DFT results

With DFT-PBEsol, we obtain for Ti$_{6}$Co$_{7}$ (10$\bar{1}$1) [R$\bar{3}$m, #166] (4.0 Å film) a magnetic moment of 0.24 Bohr magnetons per atom.
Calculations on TlNiO$_{3}$ (100) [Pnma, #62] (8.0 Å film) with DFT-r2SCAN yield a magnetic moment of 0.20 Bohr magnetons per atom.
With DFT (LDA), we obtain for a (100)-oriented slab of CaCuP$_{2}$ (about 10 Å thick (on the ordered crystal's own axes), with La for the outermost Ca) a magnetic moment of 0.00 Bohr magnetons per atom.
Calculations on FeCoSi [Pnma, #62] with DFT (LDA) yield a magnetic moment of 0.23 Bohr magnetons per atom.
Calculations on the (100) surface of CoPtNi2 [I4/mmm] (9.0 Å film) with DFT-PBEsol yield a magnetic moment of 0.92 Bohr magnetons per atom.
Calculations on Rb2NbVO2I8 [P-1] with SCAN+rVV10 yield a magnetic moment of 0.05 Bohr magnetons per atom.
Calculations on Cu$_{2}$NiO$_{3}$ [Pmmn, #59] with HSEsol (remark: not the ground state) yield a magnetic moment of 0.67 Bohr magnetons per atom.
Calculations on NiPbF$_{6}$ (10$\bar{1}$0) [R$\bar{3}$, #148] (6.0 Å film) with DFT-PBEsol yield a magnetic moment of 0.25 Bohr magnetons per atom.
With DFT-PBEsol, we obtain for a (10$\bar{1}$0)-oriented slab of Ti$_{6}$CuTe$_{2}$ (about 12 Å thick (on the ordered crystal's own axes), with Zr for the outermost Ti) a magnetic moment of 0.18 Bohr magnetons per atom.
Calculations on Fe$_{2}$Co (001) [Fmmm, #69] (5.9 Å film) with DFT-r2SCAN yield a magnetic moment of 2.48 Bohr magnetons per atom.
With DFT (LDA), we obtain for Sc$_{3}$Ti$_{3}$FeBi$_{2}$ [P$\bar{6}$2m, #189] a magnetic moment of 0.00 Bohr magnetons per atom.
Calculations on HfFePtAl (110) [F$\bar{4}$3m, #216] (8.7 Å film) with mBEEF yield a magnetic moment of 0.40 Bohr magnetons per atom.
With HISS, we obtain for a (100)-oriented slab of Co$_{2}$Ge (about 7 Å thick, with Ir for the outermost Co) a magnetic moment of 0.97 Bohr magnetons per atom.
With DFT-HSE06, we obtain for the (010) surface of Mn2Co3Si [Cmmm] (17.9 Å film) a magnetic moment of 1.73 Bohr magnetons per atom.
With DFT-PBEsol, we obtain for Sr2InReO6 [P21/c] a magnetic moment of 0.20 Bohr magnetons per atom.
Calculations on a (010)-oriented slab of IrCo (about 8 Å thick ({0001} on the underlying hexagonal axes), with Pt for the outermost Co) with DFT-r2SCAN yield a magnetic moment of 0.67 Bohr magnetons per atom.
With DFT-PBEsol, we obtain for NiFe$_{2}$Se$_{4}$ [C2/m, #12] a magnetic moment of 0.18 Bohr magnetons per atom.
Calculations on Fe$_{6}$Co (0001) [R$\bar{3}$m, #166] (17.0 Å film) with DFT-r2SCAN yield a magnetic moment of 2.53 Bohr magnetons per atom.
Calculations on FeCoPtNi (100) [I$\bar{4}$m2, #119] (7.3 Å film) with DFT-r2SCAN yield a magnetic moment of 1.56 Bohr magnetons per atom.
Calculations on Ni4Cu [I4/mmm] with DFT-r2SCAN yield a magnetic moment of 0.54 Bohr magnetons per atom.
With DFT-PBEsol, we obtain for HoAu$_{2}$ (100) [I4/mmm, #139] (3.7 Å film) a magnetic moment of 1.18 Bohr magnetons per atom.
With DFT (LDA), we obtain for V$_{4}$W$_{5}$ (100) [I4/mmm, #139] (9.2 Å film) a magnetic moment of 0.33 Bohr magnetons per atom.
With BEEF-vdW, we obtain for Co$_{5}$CuGa$_{4}$ (110) [P4/mmm, #123] (8.0 Å film) a magnetic moment of 0.33 Bohr magnetons per atom.
Calculations on zircon-type TmVO$_{4}$ (100) (3.5 Å film) with DFT-r2SCAN yield a magnetic moment of 0.33 Bohr magnetons per atom.
With DFT-r2SCAN, we obtain for the (0001) surface of FeCu2Al4 [R-3m] (13.2 Å film) a magnetic moment of 0.14 Bohr magnetons per atom.
Calculations on CeTeCl (001) [P4/nmm, #129] (8.1 Å film) with PBEsol+SOC yield a magnetic moment of 0.31 Bohr magnetons per atom.
Calculations on a (010)-oriented slab of Ca$_{2}$MnO$_{4}$ (about 14 Å thick (on the ordered crystal's own axes), with Pb for the outermost Ca) with DFT-PBEsol yield a magnetic moment of 0.43 Bohr magnetons per atom.
Calculations on the (100) surface of ScInCrF6 [C2] (5.8 Å film) with DFT-r2SCAN yield a magnetic moment of 0.44 Bohr magnetons per atom.
Calculations on Hf$_{3}$TiCrN$_{4}$ [Cm, #8] with HSE03 yield a magnetic moment of 0.17 Bohr magnetons per atom.
With DFT-PBEsol, we obtain for Co$_{2}$Pt$_{3}$Ni [P$\bar{3}$m1, #164] a magnetic moment of 0.87 Bohr magnetons per atom.
With DFT (LDA), we obtain for tetrataenite (FeNi) a magnetic moment of 1.58 Bohr magnetons per atom. In the lab, FeNi (alloy, Fm-3m) shows a saturation moment per atom of 1.64 μB (magnetic induction).
With DFT-r2SCAN, we obtain for LiAg$_{3}$Ru$_{2}$O$_{6}$ (010) [C2/m, #12] (4.4 Å film) a magnetic moment of 0.17 Bohr magnetons per atom.